We ran vdW-DF-cx on YbIn3 (space group Pm-3m) and found that its mean atomic volume is 24 Å3/atom. Measurements on it find a volume of 24.60 Å³/atom (diffraction).
When NdVO4 (space group I4_1/amd, #141) is calculated with r2SCAN+D4, the mean atomic volume is 14 Å3/atom. Experimentally, NdVO4 (I41/amd) has a volume of 14.39 Å³/atom (diffraction).